We ran HSEsol on TlSbO$_3$ (R3m) and found that its energy of formation is -1.24 eV/atom.
We ran HSEsol on PbSrSe$_2$ (Fd-3m) and found that its calculated band gap is 2.48 eV.
We ran DFT (r2SCAN) on Be$_2$Pd$_3$Pr (P6/mmm) (remark: 4f moments left out) and found that its net moment is 0.00 μB/atom.
We ran optB86b-vdW on GaErS$_3$ (Ama2) and found that its density is 4.47 g/cm³ and its energy above competing phases is 58 meV/atom.
We ran DFT (r2SCAN) on GdLiSi$_2$N$_4$ (Pc) and found that its volume is 11.5 Å³/atom.
We ran hybrid DFT (HSE06) on Ruddlesden–Popper Ti$_2$Sr$_3$O$_7$ (I4/mmm) and found that its calculated least direct gap is 3.76 eV, its calculated band gap with spin-orbit coupling is 3.47 eV, its density is 5.09 g/cm³ and its energy above competing phases is -2 meV/atom. Experimentally, it has a band gap of 3.44 eV (powder, 295 K, diffuse reflectance).
We ran DFT (r2SCAN) on inverse Heusler CoFe$_2$Ge and found that its energy of formation is -0.09 eV/atom.
We ran DFT (r2SCAN) on a (100)-oriented surface of antiperovskite InNi$_3$N (remark: on the NiIn side of (100), next to Ni) and found that its barrier to splitting gaseous H2 in r2SCAN is 0.25 eV, its barrier to splitting adsorbed H2 in r2SCAN is 0.58 eV, its transition-state energy for splitting H2 in r2SCAN is 0.25 eV and its energy of H2's fragments side by side in r2SCAN is -0.82 eV.
When Cd2TaF6 (P-1) is calculated with r²SCAN+rVV10, the bulk modulus is 22 GPa.
We ran HSE06+D3 on B$_{17}$AsN$_{18}$ (P3m1) and found that its energy of formation is -1.22 eV/atom.
When a (001)-oriented surface of In$_2$AuPdRh (Pmc2$_1$) is calculated with DFT (r2SCAN) (remark: on the RhIn side of (001), next to Rh), the barrier to splitting adsorbed H2 in r2SCAN is 0.04 eV, the energy of H2's fragments side by side in r2SCAN is -0.39 eV and the transition-state energy for splitting H2 in r2SCAN is -0.14 eV.
When SnAlNaP$_2$ (P3m1) is calculated with r²SCAN+rVV10, the calculated band gap is 1.32 eV.
We ran RPA, on RPBE's structures on a (001)-oriented surface of Cu$_5$O (I4/mmm) (sites: 1) and found that its adsorption energy of H in the RPA is -0.42 eV.
We ran r²SCAN+rVV10 on the (310) surface of MgBeI4 (I222) and found that its surface energy is 0.10 J/m2.
When a v$_{\mathrm{N}}^{0}$ center in W$_5$TaTi$_4$N$_{10}$ (Cm) (N-rich) is calculated with DFT (r2SCAN), the defect formation energy is 1.59 eV.
We ran r²SCAN+rVV10 on CoSiTe (Pbca) and found that its density is 7.13 g/cm³, its energy above competing phases is 154 meV/atom and its cohesive energy is 4.29 eV/atom.
We ran DFT (r2SCAN) on Mo$_3$W$_{10}$NbAs (P4/nmm) and found that its energy of formation is -0.05 eV/atom.
We ran DFT (r2SCAN) on Co$_4$ThB (P6/mmm) (remark: the magnetic order is undecided) and found that its largest atomic moment is 1.85 μB, its magnetisation is 0.52 T and its size of the spin polarisation at Fermi level is 36 %.
We ran HSEsol on SnCd$_8$Ag$_{15}$Ge$_8$BSe$_{31}$ (P1) and found that its net moment is 0.00 μB/atom.
When the (010) surface of Li3Ta8Ir8Al3Sn5 (Pmm2) is calculated with DFT (PBEsol) (remark: may be polar), the surface energy is 2.22 J/m2.
We ran DFT (r2SCAN) on SnMo$_{26}$ (Im-3m) and found that its calculated band gap is 0.00 eV.
When P on S's site in GeS2 (Ibam) is calculated with the study of a defect (r²SCAN+rVV10, along one configuration coordinate) (remark: relaxed again to an a axis 7% shorter than its try's), the width of the defect's emission band at half its height, at 300 K is 0.33 eV and the defect's Huang-Rhys factor is 8.5.
We ran hybrid DFT (HSE06) on Ga$_2$Os (Fddd) and found that its calculated least direct gap is 1.58 eV, its calculated band gap with spin-orbit coupling is 1.20 eV, its density is 12.94 g/cm³ and its energy above competing phases is 55 meV/atom.
We ran DFT (r2SCAN) on GaPt (Pnma) and found that its shear modulus is 44 GPa and its Young's modulus is 116 GPa.
We ran DFT (r2SCAN) on β-LiNaSO$_4$ and found that its bulk modulus is 45 GPa.
We ran DFT (r2SCAN) on Bi$_6$Ca$_4$O$_{13}$ (Amm2) and found that its mean electron mass is 0.38 m_e.
When AlCdAsS (Pmn2$_1$) is calculated with DFT (r2SCAN), the density is 4.29 g/cm³, the energy above competing phases is -27 meV/atom and the cohesive energy is 3.37 eV/atom.
We ran r²SCAN+rVV10 on GaIn$_2$AgTe$_3$Se$_2$ (P1) and found that its density is 5.75 g/cm³, its energy above competing phases is 26 meV/atom and its cohesive energy is 3.17 eV/atom.
We ran r²SCAN+rVV10 on Sc$_5$As$_4$Se (Immm) and found that its energy of formation is -1.70 eV/atom.
When Cu$_{16}$Zn$_8$Ge$_7$RuS$_{32}$ (P-4) is calculated with r²SCANh, the volume is 18.5 Å³/atom.
When Al$_3$Pt$_2$Ir$_6$Sc$_7$CsTe$_2$ (Pmmm) is calculated with DFT (r2SCAN), the density is 9.14 g/cm³, the energy above competing phases is 38 meV/atom, the cohesive energy is 5.86 eV/atom and the states at Fermi level is 0.20 per eV per atom.
When ThAlLa$_2$SrN$_3$ (I4mm) is calculated with DFT (r2SCAN), the volume is 22.3 Å³/atom.